{"compound": "Na4WO5", "space_group": "I4", "method": "SevenNet-l3i5 (machine-learned potential)", "VRH shear modulus G [GPa]": 23.27, "Young's modulus E in the Hill approximation [GPa]": 58.77, "c11 [GPa]": 87.76, "c12 [GPa]": 29.10, "c13 [GPa]": 37.25, "c33 [GPa]": 36.03}
{"compound": "YTiZr6", "space_group": "P-6m2", "method": "MACE-MPA-0 (machine-learned potential)", "bulk modulus [GPa]": 83}
{"compound": "WAu3Ni", "space_group": "C2/c", "method": "r2SCAN meta-GGA", "heat of formation [eV per atom]": 0.35}
{"compound": "SnCl2F", "space_group": "I4/mmm", "method": "PBEsol+D3(BJ)", "effective mass of electrons [m₀]": 0.24}
{"compound": "CaMgFeGa2", "space_group": "P4/mmm", "method": "PET-OMat-S (machine-learned potential)", "remark": "not the ground state", "VRH shear modulus G [GPa]": 21.36, "Young's modulus E in the Hill approximation [GPa]": 57.37, "c11 [GPa]": 193.2, "c12 [GPa]": 5.55, "c13 [GPa]": 1.58, "c33 [GPa]": 149.1}
{"compound": "L12 LaPd3", "observed": "volume 18.85 Å³/atom (diffraction)", "method": "PET-OMAD-S (machine-learned potential)", "atomic volume [Å³/atom]": 17.6}
{"compound": "CaAsF", "space_group": "Cmcm", "method": "SevenNet-l3i5 (machine-learned potential)", "remark": "doubtful: it relaxed to a cell whose proportions differ from the given one's by over 8%", "VRH shear modulus G [GPa]": 22.41, "Young's modulus E in the Hill approximation [GPa]": 59.11, "Poisson's ratio νH in the Hill approximation": 0.319, "polycrystalline longitudinal elastic wave velocity vl [km/s]": 4.539, "transverse acoustic velocity vT in polycrystalline form [km/s]": 2.340, "θD^el [K]": 296.9}
{"compound": "C2H3P", "space_group": "Cmc21", "system": "at a pressure of 4.5 GPa", "method": "HSE06+BSE", "electron–hole binding energy of the lowest direct excitonic state [eV]": 0.948, "BSE refractive index at 589 nm": 2.330}
{"compound": "Cs2SnF6", "space_group": "Fm-3m", "system": "using the Cs2GeF6 cell parameters", "method": "DFT-LDA", "calculated E_gap [eV]": 6.00}
{"compound": "PrCuO3", "space_group": "R-3c", "method": "DFT (PBEsol)", "magnetization M [Bohr magnetons per atom]": 0.30}
{"compound": "Ti2VSi2", "space_group": "P4/mbm", "method": "r2SCAN meta-GGA", "heat of formation [eV per atom]": -0.74}
{"compound": "RuO4", "space_group": "C2/c", "method": "GW (G0W0 from PBEsol)", "calculated E_gap [eV]": 4.76}
{"compound": "PtNb2Se6", "space_group": "C2/m", "system": "at a pressure of 1 GPa", "method": "HLE17", "calculated E_gap [eV]": 0.00}
{"compound": "ScMnSi", "space_group": "P4/nmm", "method": "SevenNet-l3i5 (machine-learned potential)", "remark": "without LO-TO splitting", "top zone-centre optical mode [cm⁻¹]": 359}
{"compound": "Mn2S3", "space_group": "R-3c", "system": "at a pressure of 6 GPa", "method": "DFT (PBEsol)", "electronic density of states near the Fermi level (within about 0.2 eV) [states/eV per atom]": 0.643, "maximum local spin moment [μ_B]": 1.760}
{"compound": "Ag5Cu3", "space_group": "I4mm", "method": "DFT (PBEsol)", "electronic density of states near the Fermi level (within about 0.2 eV) [states/eV per atom]": 0.253, "VRH shear modulus G [GPa]": 37.29, "Young's modulus E in the Hill approximation [GPa]": 102.3, "c11 [GPa]": 163.0, "c12 [GPa]": 116.7, "c13 [GPa]": 121.9}